SnSi3 [R3m] by MACE-MPA-0 (machine-learned potential) -> average volume per atom 24.0 A^3/atom
ordered W$_{0.5}$Mo$_{0.5}$N [P$\bar{3}$m1], -1% biaxial strain in the (11-20) plane by revPBE -> DOS near E$_F$ (about ±0.2 eV) 0.423 states/eV per atom, mean Fermi speed 7.501 10⁵ m/s
LiGdOS [P4/nmm], -0.5% biaxial strain in the (001) plane by PBE -> largest atomic spin magnetic moment 6.770 μB, energy relative to the unstrained structure 0.532 meV/atom, avg. in-plane stress (+ = tension) -0.858 GPa
ferroelectric lithium metatantalate, +1.5% biaxial strain in the (0001) plane by r2SCAN0 -> calculated bandgap energy 6.30 eV; vs expt.: unstrained LiTaO3 (R3c): band gap = 4.7 eV
SbNbP₂Br₂ [P-6m2] by PBE+D3(BJ) -> lattice parameter a 3.307 angstrom, lattice parameter c 13.46 angstrom, crystal density 5.685 g/cc, mean nearest-neighbour distance 2.693 angstrom
CdAl2Se2Te2 [C2], +1.5% biaxial strain in the (001) plane by SevenNet-0 (machine-learned potential) -> average volume per atom 30.3 A^3/atom
In$_2$GaAlN$_4$ [P3m1], -2.4% uniaxial strain along [0001] by PBEsol -> strain averaged over the two transverse directions 0.689 %
TaVC$_2$ [R$\bar{3}$m] by PBEsol -> bulk modulus K 326 GPa
MgCu5O6 [P3m1] by BLYP (remark: doubtful: it includes the strain energy of another functional's geometry) -> formation energy per atom -0.91 eV/atom
SrTi$_2$HfO$_6$ [P4/mmm] by PBEsol -> average volume per atom 11.3 A^3/atom
caesium lead fluoride (CsPbF$_3$) [Amm2] by PBE -> crystal density 5.691 g/cc, mean nearest-neighbour distance 2.600 angstrom, lattice parameter a 4.926 angstrom, cell parameter along the b axis 9.700 angstrom, lattice parameter c 9.701 angstrom, smallest separation between any lead atom and another atom 2.454 angstrom; vs expt.: CsPbF3 (Pm-3m): density = 6 g/cm³
HfWO$_4$ [P2$_1$/c], -0.5% uniaxial strain along [010] by LDA -> DOS near E$_F$ (about ±0.4 eV) 0.555 states/eV per atom, energy relative to the unstrained structure 0.116 meV/atom, σ$_{uniaxial}$ (tensile > 0) -0.552 GPa
SC16 gallium monoarsenide [Pa$\bar{3}$], at 1 GPa by GFN1-xTB (tight binding) (remark: without LO-TO splitting) -> highest phonon wavenumber at q = 0 (without LO–TO splitting) 234 cm⁻¹; vs expt.: GaAs (F-43m) at ambient pressure: highest zone-centre phonon = 267.5 cm⁻¹ (zone-centre TO phonon)
NaKNiF$_4$ [I4mm] by vdW-DF (remark: doubtful: it includes the strain energy of another functional's geometry) -> formation energy per atom -2.58 eV/atom
TiMoSi2 [Pmm2] by SCAN -> formation energy per atom -0.37 eV/atom
CdGe$_2$SiTe$_5$ [P3m1], -1.6% biaxial strain in the (0001) plane by r2SCAN+rVV10 -> DOS near E$_F$ (about ±0.2 eV) 0.516 states/eV per atom